Simulation summary

According to r2SCAN+rVV10, β-Zn2V2O7 (C2/m) has a net magnetic moment of 0.0 μB/atom.

At the r2SCAN meta-GGA level, Nb₄Ba₄O₁₁ (P4/mmm, #123) shows a net magnetic moment of 0.0 μB/atom.

According to HSE06 hybrid DFT, Pd₂Y₆C (P2₁/c, #14) has a net magnetic moment of 0.0 μB/atom.

According to HSE06 hybrid DFT, Ti₂CaRaO₆ (P4/mmm, #123) has a net magnetic moment of 0.0 μB/atom.

At the r2SCAN meta-GGA level, Ni₂NbB₂ (I4/mmm, #139) (remark: the magnetic order is undecided) shows a net magnetic moment of 0.0 μB/atom.

At the HSEsol level, ordered SrHg₀.₈₇₅Cd₀.₁₂₅S₂ (P-1, #2) shows a net magnetic moment of 0.0 μB/atom.

According to r2SCAN meta-GGA, hexagonal terbium hydroxide (remark: 4f moments left out) has a net magnetic moment of 0.0 μB/atom. When it is measured, the saturation moment per atom is 1.286 μB (single crystal, along c, saturation magnetization in fields up to 14 kG).

According to r2SCAN meta-GGA, Mo₁₃Nb₃ (Pm-3m, #221) has a net magnetic moment of 0.0 μB/atom.